| Compound | Symmetry | measured | Functional | Remark | top zone-centre optical mode [1/cm] |
|---|---|---|---|---|---|
| chalcopyrite zinc germanium phosphide | I-42d | highest zone-centre phonon = 399 cm⁻¹ (optical phonon spectroscopy) | DFT-HSE06 | without LO-TO splitting | 402 |
| wolframite nickel tungstate | - | highest zone-centre phonon = 891 cm⁻¹ (wolframite, monoclinic, powder, Raman) | DFT-HSE06 | without LO-TO splitting | 915 |
| GdFeO3-type YTiO3 | - | highest zone-centre phonon = 650 cm⁻¹ (single crystal, 80 K, polarized Raman scattering) | BLYP | without LO-TO splitting | 498 |
| rock-salt chromium nitride | Fm-3m | CrN (Fm-3m): highest zone-centre phonon = 403 cm⁻¹ (film, 300 K, far-infrared ellipsometry) | DFT-PBEsol | without LO-TO splitting | 551 |
| wolframite-type magnesium tungstate | - | highest zone-centre phonon = 917 cm⁻¹ (Raman spectroscopy) | BLYP | without LO-TO splitting | 866 |
| zinc-blende gallium arsenide | - | highest zone-centre phonon = 268.2 cm⁻¹ (far-infrared ellipsometry) | PBE+D3 | without LO-TO splitting | 264 |
| delafossite copper indium oxide | - | highest zone-centre phonon = 678 cm⁻¹ (3-layer polytype, powder, Raman) | optB88-vdW | without LO-TO splitting | 637 |
| orthorhombic bismuth sulfide | - | - | vdW-DF-cx | without LO-TO splitting | 289 |
| chalcopyrite zinc tin phosphide | I-42d | - | r2SCANh | without LO-TO splitting | 363 |
| CoSb3 | Im-3 | highest zone-centre phonon = 275 cm⁻¹ (infrared reflectivity) | DFT-HSE06 | without LO-TO splitting | 283 |
| monoclinic Li3NiCoMnO6 | C2 | - | DFT-PBEsol | without LO-TO splitting | 578 |
| YAG (Y3Al5O12) | Ia-3d | highest zone-centre phonon = 857 cm⁻¹ (garnet, powder, 300 K, Raman spectroscopy) | rVV10 | without LO-TO splitting | 829 |
| galena (lead sulfide) | Fm-3m | highest zone-centre phonon = 65 cm⁻¹ (at 300 K) | revPBE+D3 | without LO-TO splitting | 83 |
| stibnite antimony trisulfide | Pnma | - | PBE0 | without LO-TO splitting | 363 |
| ZrSiS | P4/nmm | highest zone-centre phonon = 347 cm⁻¹ (tetragonal PbFCl-type, single crystal, 300 K, Raman spectroscopy) | r2SCAN-L | without LO-TO splitting | 343 |
| rock-salt strontium oxide | Fm-3m | highest zone-centre phonon = 227 cm⁻¹ (infrared dielectric response) | vdW-DF2 | without LO-TO splitting | 203 |
| PbF2 | Fm-3m | highest zone-centre phonon = 257 cm⁻¹ (300 K, Raman scattering) | r2SCANh | without LO-TO splitting | 251 |
| Al2W3O12 | Pbcn | - | RPBE | without LO-TO splitting | 1005 |
| rock-salt PbSe | Fm-3m | zone-centre TO phonon = 44 cm⁻¹ (NaCl type, 77 K) | rev-vdW-DF2 | without LO-TO splitting | 48 |
| BN | F-43m | highest zone-centre phonon = 1054 cm⁻¹ | PET-OMAD, harmonic, on a structure that the potential relaxed and DFT didn't | without LO-TO splitting | 1030 |
| manganosite (manganese(II) oxide) | - | highest zone-centre phonon = 267.8 cm⁻¹ (rock salt, paramagnetic, single crystal, 300 K, inelastic neutron scattering) | PBE+D3 | D3 may have made this false; without LO-TO splitting | 151 |
| rhombohedral chromium tribromide | - | highest zone-centre phonon = 278 cm⁻¹ (rhombohedral BiI3 type, single crystal, Raman spectroscopy) | revPBE | it relaxed far from the starting structure; without LO-TO splitting | 283 |
| SiP2O7 | Pa-3 | highest zone-centre phonon = 1234 cm⁻¹ (cubic, polycrystal, Ag mode, Raman spectroscopy) | PET-MAD, harmonic, on a structure that the potential relaxed and DFT didn't | without LO-TO splitting | 1315 |
| wurtzite ZnO | P63mc | highest zone-centre phonon = 552 cm⁻¹ (the silent B1 mode, at 10 K, by inelastic neutron scattering, on a single crystal) | DFT-PBEsol | without LO-TO splitting | 531 |
| rock-salt RbBr | Fm-3m | RbBr (Fm-3m): highest zone-centre phonon = 88 cm⁻¹ (film, far-infrared transmission) | r2SCANh | without LO-TO splitting | 88 |
| alpha-Sn | Fd-3m | Sn (alpha (diamond cubic), Fd-3m): highest zone-centre phonon = 196.7 cm⁻¹ (film, 300 K, Raman mapping) | DFT-HSE06 | without LO-TO splitting | 194 |
| tetragonal spinel zinc manganite | - | highest zone-centre phonon = 679 cm⁻¹ (tetragonal spinel, ceramic, 300 K, micro-Raman scattering) | r2SCAN0 | without LO-TO splitting | 716 |
| CdSiP2 | I-42d | - | vdW-DF3-opt2 | without LO-TO splitting | 467 |
| orthorhombic antimony selenoiodide (SbSeI) | Pnma | SbSeI (Pnma): highest zone-centre phonon = 206 cm⁻¹ (film, Raman scattering) | r2SCAN+rVV10 | without LO-TO splitting | 219 |
| rock-salt sodium fluoride | Fm-3m | highest zone-centre phonon = 250.5 cm⁻¹ | revTPSS | without LO-TO splitting | 232 |
| rock-salt europium sulfide | - | zone-centre TO phonon = 186.5 cm⁻¹ (cubic, 2 K, IR measurement) | PET-OMat, harmonic, on a structure that the potential relaxed and DFT didn't | without LO-TO splitting | 190 |
| Cs2AgBiBr6 | Fm-3m | highest zone-centre phonon = 177 cm⁻¹ (by Raman spectroscopy, on a single crystal) | r2SCAN+rVV10, harmonic | without LO-TO splitting | 182 |